DFT results

GGA-PBEsol predicts that ordered AlP₀.₇₅As₀.₂₅ (P4̄m2) ((001) biaxial strain, ε = +1%) (remark: without LO-TO splitting) has a highest Γ-point phonon frequency of 450 cm-1. HSE06+D3(BJ) predicts that tetradymite-type Sb₂SeTe₂ (R3̄m) (remark: doubtful: the gap is so narrow that the bands may be crossed or inverted) has a theoretical min. direct gap of 0.057 eV. Experiment gives it a band gap of 0.34 eV (296 K, optical transmission).